* MgAg2SiS4 [Pc]: r2SCAN meta-GGA bulk modulus 61 GPa
* chalcopyrite LiInTe2 [I-42d]: HSE06 hybrid DFT computed least direct gap 2.24 eV, computed band gap with spin-orbit coupling 1.96 eV; vs expt.: band gap = 1.5 eV (tetragonal, direct), band gap = 1.46 eV (chalcopyrite)
* Ga5As3Te3 [Pmm2]: HSE06 with spin-orbit coupling where it matters, at 300 K density-of-states mass of the holes in HSE06 0.65 mₑ
* boron nitride (BN) [Fmm2]: r2SCAN+rVV10 (remark: no self-trapped carrier was found) hole self-trapping energy 0.00 eV
* Pt3Sb2 [Ibam]: r2SCAN+rVV10 bulk modulus 158 GPa
* La2BaTe4 [Pnma]: the study of doping limits (r2SCAN, against HSE06's band edges) n-type doping limit below the conduction-band bottom -0.59 eV, p-type doping limit above the valence-band top 0.31 eV
* perovskite cadmium metastannate: HSE06 hybrid DFT computed least direct gap 2.61 eV, computed band gap with spin-orbit coupling 2.61 eV, density 7.68 g/cm³, energy above competing phases 28 meV/atom; vs expt.: band gap = 3.0 eV (powder), density = 7.615 g/cm³ (perovskite type, X-ray cell volume)
* Co13Ni2 [P-1]: r2SCAN meta-GGA shear modulus 87 GPa, Young's modulus 228 GPa